Simulation summary

Crystal & Symmetry & Case & Method & Calculated smallest direct gap [eV] & measured \\
\hline
Li8GeO6 & R-3, no. 148 & lattice fixed to that of Li8SnO6 & DFT-PBE & 3.598 & - \\
MgLiRbF4 & P4/mmm, no. 123 & under an applied pressure of 4 GPa & GW (G0W0 from PBE) & 9.626 & - \\
C & Fd-3m & - & PBE+SOC & 5.593 & smallest direct gap = 7.3 eV (diamond) \\
TiPbBa2O6 & Pmm2, no. 25 & - & DFT-r2SCAN & 1.124 & - \\
Na3K2I5 & I4/mmm, no. 139 & - & DFT-HSE06 & 4.681 & - \\
ZnN2O6 & Pa-3 & +1.5% uniaxial strain along [111] & DFT-PBEsol & 3.436 & - \\
LiGaS2 & P-3m1 & +3% biaxial strain in the (0001) plane & GW (G0W0 from PBE) & 3.051 & unstrained LiGaS2 (orthorhombic Pna21): band gap = 4.15 eV (single crystal, optical absorption) \\
SnSi2 & I-4m2 & -0.8% biaxial strain in the (110) plane & DFT-HSE06 & 0.842 & - \\
Mg4CdO5 & I-4m2, no. 119 & (001)-plane biaxial strain: -2.4%, cell clamped out of plane & DFT (LDA) & 1.924 & - \\
Hf2SrBaO6 & P4/mmm, no. 123 & [001] axis strained uniaxially by +1% & DFT-PBE & 3.901 & - \\
cubic LAO & Pm-3m, no. 221 & (111)-plane biaxial strain: +2.4%, cell clamped out of plane & GW (G0W0 from PBE) & 4.771 & unstrained LaAlO3 (R-3c): band gap = 5.6 eV (single crystal, optical measurement) \\
SnBaO2 & P4mm, no. 99 & - & DFT-PBE & 1.271 & - \\
TiZrHf2O8 & Cmm2, no. 35 & under uniaxial strain of -3% in the [100] direction, other dimensions fixed & DFT-HSE06 & 4.264 & - \\
GeSnO3 & Amm2, no. 38 & - & GW (G0W0 from PBE) & 3.355 & - \\
wurtzite InP & P63mc & -3% biaxial strain in the (11-20) plane, other dimensions held & DFT-PBEsol & 0.928 & InP (P63mc): band gap = 1.42 eV (nanostructure, 300 K, photoluminescence) \\
LiNbO3 & P4mm & - & HSE06@PBE & 4.609 & LiNbO3 (R3c): smallest direct gap = 4.12 eV (optical absorption) \\
TlAgI2 & I4/mcm, no. 140 & -1% equibiaxial strain in (001) & DFT-PBEsol & 1.284 & - \\
Ga3P2Sb & I-4m2, no. 119 & - & DFT-PBEsol & 0.444 & Ga3P2Sb (alloy, F-43m): band gap = 1.65 eV (film) \\
YTlTe2 & I4/mcm, no. 140 & - & DFT-PBEsol & 0.494 & - \\
cubic perovskite yttrium orthoaluminate & - & - & PBE0@PBE & 6.090 & - \\
Ga4SbAs3 & P-43m & - & MS2 & 0.383 & GaAs0.75Sb0.25 (alloy, F-43m): band gap = 1.08 eV (film, 300 K, photoemission) \\
HfSi3O8 & C2/m, no. 12 & under +2.25% shear between [010] and [100] & DFT-PBEsol & 3.380 & - \\
NbTaLi2O6 & R-3, no. 148 & - & DFT-PBE & 2.947 & - \\
SnCd4SiO8 & C2/m, no. 12 & - & HSE06@PBE & 1.810 & - \\